Pd3PtSe8 (C2/m), 2D slab, 2 layers by mBEEF -> work function 5.22 eV
CsCl-type CoSi (Pm-3m), In substituting for Co, 6.25% In by PBEsol -> unit-cell edge length a 2.796 Å, average distance from the dopant site to its 8 nearest neighbors 2.604 Å, volume change per atom 4.636 %
TeSe2 (C2), 2D slab, 3 layers by r2SCAN+D3(BJ)+SOC -> E_vac − E_VBM 5.18 eV
MoTa (P4mm), neutral N in an interstitial position, 24-atom cell by WC -> DOS near E_F (about ±0.4 eV) 0.544 states/eV per atom
RaCd2As2 (P-3m1) by HSE06 -> average volume per atom 28.8 Å³ per atom
Zr2Br3Cl3 (P-62m) by r2SCAN+D3(BJ) -> unit-cell edge length a 6.618 Å, c lattice constant 6.156 Å
La5Si2O12 (C2/m) by PBEsol -> DOS near E_F (about ±0.4 eV) 0.576 states/eV per atom, G_VRH 55.58 GPa, polycrystalline Young's modulus (Hill) 148.1 GPa, Poisson's ratio (Hill) 0.332, longitudinal sound velocity v_l (polycrystalline) 6.143 km/s, isotropic aggregate V_S 3.082 km/s
Ti5WMn4 (P4/mmm) by r2SCAN -> DOS near E_F (about ±0.2 eV) 1.099 states/eV per atom, G_VRH 46.22 GPa, polycrystalline Young's modulus (Hill) 128.5 GPa, C11 318.4 GPa, C12 138.0 GPa, C13 142.6 GPa
Zr5Sb3S (P-31m), neutral vacancy on the Sb sublattice, 54-atom cell, from the pure elements by MACE-MPA-0 (machine-learned potential) -> ΔE_f 2.90 eV
AlRu2W (Fm-3m) by PBEsol -> incompressibility 280 GPa
Al4NiIrRu4 (P4mm) by r2SCAN -> DOS near E_F (about ±0.4 eV) 0.782 states/eV per atom
Ge3Si7C2 (P3m1), neutral Ge vacancy (next to 4 Si), 48-atom cell by r2SCAN -> DOS near E_F (about ±0.4 eV) 0.150 states/eV per atom
Al8AgWTi2 (P4mm) by MS2 -> DOS near E_F (about ±0.4 eV) 0.549 states/eV per atom, spin polarization near the Fermi level 0.23 %, maximum site-projected spin moment 0.241 μB
wurtzite gallium nitride (P63mc), Ti substitutional on Ga, 1 in 24 by HSE06 -> computed largest eigenvalue gap in the neighborhood of the Fermi level 2.425 eV, computed electronic gap between occupied and empty levels 0.933 eV, maximum site-projected spin moment 0.860 μB [experiment: undoped GaN (wurtzite, P63mc): band gap 3.5 eV]
CuMg7O8 (P4/mmm), neutral Mg on the Cu site, 64-atom cell by vdW-DF3-opt2 -> DOS near E_F (about ±0.4 eV) 0.147 states/eV per atom
K3F2Br (Immm), S substitutional on Br, 1 in 5 by HSE06 -> unit-cell edge length a 4.280 Å, unit-cell parameter b 5.305 Å, c lattice constant 13.64 Å, average distance from the dopant site to its 8 nearest neighbors 3.440 Å, volume change per atom -0.430 %
PbCa (P4/mmm), (110) slab, 5.0 Å film by SOGGA (remark: doubtful: it includes the strain energy of another functional's geometry) -> surface energy σ 0.57 J/m^2
In2Ga2PSb3 (P3m1), neutral In-on-Sb antisite (site 3 of 3), 32-atom cell, from the pure elements by optB88-vdW (remark: doubtful: it includes the strain energy of another functional's geometry) -> ΔE_f 0.92 eV
CrV (Fd-3m), (111) slab, 10.0 Å film by LDA (remark: doubtful: it includes the strain energy of another functional's geometry) -> surface energy σ 3.65 J/m^2
chromium gallium carbide (Cr2GaC) (R-3m), (11-20) slab, 5.7 Å film by HSE06 -> net magnetization 1.26 μB per atom
Ba4SbI5 (C2/m), (100) slab, 10.1 Å film by r2SCAN -> computed electronic band gap 1.78 eV
BiSb2GaTe6 (Cm), sheet, 3 layers by r2SCAN+D3(BJ)-ATM -> cleavage energy E_cl 0.27 J/m^2
Sn7Ge3Si4 (P1) by HSE06 -> DOS near E_F (about ±0.4 eV) 0.114 states/eV per atom
Ir5Ta (Cmmm), (100) slab, 5.8 Å film by HSE12s -> computed electronic band gap 0.00 eV